First-principles data

CdI2-type nickel ditelluride, (10-10) biaxial strain, ε∥ = +1.5%, ε⊥ = 0 by PBE+D3(BJ) -> N(E) within ~0.2 eV of EF 0.549 states/eV per atom, mean Fermi velocity ⟨vF⟩ 5.904 10⁵ m/s, strain energy per atom 4.419 meV per atom, mean in-plane stress (negative in compression) 2.136 GPa
ordered Mg0.5Zn0.5Al2O4 (#216) by DFT-PBE -> me* 0.36 m_e
TiO2 (Pnma), +1.5% shear strain between [100] and [001] by GFN1-xTB (tight binding) (remark: doubtful: it relaxed to a cell whose proportions differ from the given one's by over 8%) -> strain energy per atom 0.164 meV per atom, τ 0.232 GPa
CoAuC2Se2 (Pc), -1% biaxial strain in the (001) plane by PET-OMat-S (machine-learned potential) -> strain energy per atom 2.298 meV per atom, mean in-plane stress (negative in compression) -2.811 GPa
Co2Fe3 (C2/m) by DFT-PBE -> average volume per atom 11.5 Å^3/atom
EuDy2S4 (#62) by PBE+U -> lattice parameter along the a axis 11.99 Å, b 3.990 Å, c-axis lattice parameter 14.34 Å
ordered Si1.5Ge0.5C (#119), +1.6% strain applied along the [110] axis by PET-OMAD-S (machine-learned potential) -> average volume per atom 13.3 Å^3/atom
ordered Zr0.75Ti0.25Si (#6), under uniaxial strain of -3% in the [010] direction, other dimensions fixed by DFT-r2SCAN -> N(E) within ~0.2 eV of EF 0.266 states/eV per atom, strain energy per atom 13.43 meV per atom, σ (uniaxial, tension positive) -8.533 GPa
Sr4As2O (#139), +1.5% strain applied along the [110] axis by DFT-PBEsol -> average volume per atom 27.1 Å^3/atom
orthorhombic silicon diselenide, (100) biaxial strain, ε∥ = +3%, ε⊥ = 0 by DFT (LDA) (remark: doubtful: it relaxed to a cell whose proportions differ from the given one's by over 8%) -> me* 0.52 m_e
AlB3P4 (P-43m), +1.5% uniaxial strain along [111] by DFT-PBEsol -> wavenumber of the lowest-lying optical phonon at the Brillouin zone centre (negative if imaginary) 208.0 cm⁻¹
Sb3AsSe3 (#160) by PBE+D3(BJ) -> average volume per atom 28.6 Å^3/atom
Mg5ZnO6 (C2/m), -1.2% biaxial strain in the (001) plane by PET-OMAD-S (machine-learned potential) -> average volume per atom 9.3 Å^3/atom
molybdenum trichloride (MoCl3), isolated sheet, in-plane strain: +2.4%, biaxial by HSE06@PBE (remark: doubtful) -> E_vac − E_CBM 4.81 eV
Ca2GaVO6 (#14) by DFT-PBE (remark: doubtful: the gap is so narrow that the bands may be crossed or inverted) -> calculated direct band gap 0.139 eV
VW2N3 (R32), R32 order with 42% unlike pairs by DFT-r2SCAN (remark: doubtful: it includes the strain energy of another functional's geometry) -> total energy with respect to the R32 configuration with 67% unlike-atom pairs 15.06 meV per atom
delta′-niobium nitride (#194), -3% isotropic strain within the (11-20) plane by DFT-PBEsol -> average volume per atom 10.0 Å^3/atom; vs experimental value: unstrained NbN (P63/mmc): volume 10.55 Å³/atom (diffraction)
ordered Sn0.25Si0.75O2 (#71) by MACE-MPA-0+D3(BJ) (machine-learned potential) -> Hill shear modulus 154.1 GPa, aggregate Young's modulus Y (VRH) 386.5 GPa, VRH Poisson's ratio 0.254, speed of sound (longitudinal, polycrystalline) 9.614 km s⁻¹, transverse sound velocity vt of the polycrystalline aggregate 5.520 km s⁻¹, elastic Debye temperature θD 875.8 K
ordered W0.25Mo0.75N (#12), (100) biaxial strain, ε∥ = +2.4%, ε⊥ = 0 by DFT-r2SCAN -> nearest-neighbor distance averaged over all atoms 2.183 Å, shortest Mo–X distance (X in the first shell) 2.163 Å, largest Mo–ligand distance in the first coordination shell 2.273 Å
ordered Ba0.5Sr0.5H2 (#123) by DFT (LDA) -> Hill shear modulus 22.23 GPa, aggregate Young's modulus Y (VRH) 55.54 GPa, C11 65.56 GPa, C12 18.36 GPa, C13 24.17 GPa
NaP2SbSe6 (#5) by PBEsol+D3 -> calculated direct band gap 1.298 eV
MgCoO2 (#166), at 8 GPa by PW91 -> electronic DOS g(EF) 0.627 states/eV per atom, mean Fermi velocity ⟨vF⟩ 1.476 10⁵ m/s, DOS spin polarization near EF -100 %, maximum local spin moment 2.537 μB
Cd3MnS4 (Pmm2) by DFT-PBEsol -> direction-averaged hole mass mh (harmonic mean) 0.481 m_e, maximum local spin moment 3.908 μB
ScBN2 (#156) by DFT-PBE (remark: doubtful) -> me* 0.94 m_e
SiSn (P63mc) by DFT-r2SCAN (remark: without LO-TO splitting) -> highest Γ-point phonon frequency 349 cm⁻¹
LaBi2O4Cl (P4/mmm), +2.25% shear strain between [110] and [001] by GW (G0W0 from PBE) -> calculated direct band gap 2.245 eV; vs experimental value: unstrained LaBi2O4Cl (P21/c): band gap 2.79 eV (powder, optical absorption edge)
V3PbC (Pm-3m) by DFT-PBE -> maximum local spin moment 0.000 μB
ordered Sn0.2Ge0.8S0.8Se0.2 (#160) by rev-vdW-DF2 -> average volume per atom 21.7 Å^3/atom
barium tetrafluorostannate (BaSnF4) (#166) by HSE06@PBE -> calculated bandgap energy 4.85 eV
Hf3Zr3N4 (Cm), -2% uniaxial strain along [001] by DFT-PBEsol -> average volume per atom 13.7 Å^3/atom
ordered GaP0.125As0.875 (#8) by DFT-PBE -> lattice parameter along the a axis 13.40 Å, b 4.044 Å, c-axis lattice parameter 14.00 Å, ρ 4.948 g/cc, nearest-neighbor distance averaged over all atoms 2.462 Å, lattice parameter β (conventional cell) 100.0 degrees
CdHgZnS3 (#156) by DFT-PBEsol -> wavenumber of the lowest-lying optical phonon at the Brillouin zone centre (negative if imaginary) 27.49 cm⁻¹